DFT results

crystal; space group; system; method; remark; result; experiment
Sn2HfO6; P-31m, no. 162; -1.2% uniaxial strain parallel to [0001]; r2SCAN meta-GGA; -; static dielectric constant κ 16; -
PtMnSe4; P-1, no. 2; -; DFT-LDA; doubtful: it includes the strain energy of another functional's geometry; formation energy -0.3 eV/atom; -
Ga2Mg2O5; R3m, no. 160; -; r2SCAN meta-GGA; -; average volume per atom 11 Å³/atom; -
InTi2B2; Cmmm, no. 65; -; r2SCAN+SOC; -; average volume per atom 13 Å³/atom; -
MgCd3SeTe3; Pmm2; -2% uniaxial strain along [010]; r2SCAN meta-GGA; -; "maximum distance from Cd to its first-shell neighbors 2.828 angstrom; average transverse strain 0.699 %"; -
TiPtSi; P-62m; -; r2SCAN meta-GGA; -; bulk elastic modulus 203 GPa; -
Li2InAlS2Se2; C2; -; PBEsol+D3(BJ); doubtful: it includes the strain energy of another functional's geometry; formation energy -1.0 eV/atom; -
MgTe; P4/nmm; -; HSE06+D3; doubtful: two programs disagree under rev-vdW-DF2; c lattice constant 5.577 angstrom; -
NiWS4; P2/c; -; DFT-LDA; -; DOS within ~0.4 eV of E_F 0.609 states/eV per atom; -
oxygen; C2/m, no. 12; -; BEEF-vdW; without LO-TO splitting; highest Γ-point phonon frequency 1547 cm^-1; -
TaRbSI3Cl; P1, no. 1; -; r2SCAN meta-GGA; -; static dielectric constant κ 7; -
AgCuAl2Se4; I-4; at 4 GPa; DFT-LDA; -; average volume per atom 21 Å³/atom; -
SnMg4Se2Te3; R3m, no. 160; +2% (0001) biaxial strain, out-of-plane dimension fixed; r2SCAN meta-GGA; -; lowest ω_opt(Γ) (< 0 if imaginary) 41.49 cm^-1; -
Fr2Se3; Cmc21, no. 36; -; DFT (PBEsol); doubtful; "mean electronic dielectric constant ε_∞ 6.170; zero-frequency electronic refractive index (directional average) 2.484"; -
ZnPd2Au; P4/mmm, no. 123; -; r2SCAN meta-GGA; -; average volume per atom 15 Å³/atom; -
AgMoZr2; P4/mmm, no. 123; -; SevenNet-l3i5 (machine-learned potential); doubtful: it relaxed to a cell whose proportions differ from the given one's by over 8%; bulk elastic modulus 114 GPa; -
WC-type hafnium monosulfide; P-6m2, no. 187; -; DFT-LDA; -; DOS within ~0.2 eV of E_F 0.070 states/eV per atom; -
Ga3In2AsSb4; R3m, no. 160; -; PET-OMat-S+D3(BJ) (machine-learned potential); -; "lowest ω_opt(Γ) (< 0 if imaginary) 26.21 cm^-1; directionally averaged lattice thermal conductivity κ_L at room temperature 5.782 W m⁻¹ K⁻¹; phonon thermal conductivity κ_ph in the plane normal to c at room temperature 6.511 W m⁻¹ K⁻¹; average κ_L at room temperature (isotopically pure) 5.817 W m⁻¹ K⁻¹"; -
SrPd2SiSb; I4mm; -; DFT (PBEsol); -; "stiffness matrix element C33 134.7 GPa; stiffness matrix element C44 36.01 GPa; Poisson's ratio (Voigt–Reuss–Hill average) 0.332; polycrystalline longitudinal sound velocity 4.319 km/s; isotropic aggregate V_S 2.164 km/s; Debye temperature from elastic wave velocities 264.6 K"; -
Cd2IrSr; Cm, no. 8; -; r2SCAN+rVV10; -; DOS within ~0.4 eV of E_F 0.484 states/eV per atom; -
Sn2Ru2LaSr; P4mm, no. 99; -; r2SCAN meta-GGA; -; formation energy -0.5 eV/atom; -
rhombohedral BiFeO3; R3c; -3% biaxial strain in the (0001) plane; HSE06 hybrid DFT; -; average volume per atom 12 Å³/atom; unstrained BiFeO3 (R3c): volume 12.47 Å³/atom (295 K, diffraction)
SnGe3Si2N8; R-3m, no. 166; -; DFT (PBEsol); without LO-TO splitting; highest Γ-point phonon frequency 838 cm^-1; -
A15 RhNb3; -; +1.5% (001) biaxial strain, out-of-plane dimension fixed; r2SCAN meta-GGA; without LO-TO splitting; highest Γ-point phonon frequency 296 cm^-1; -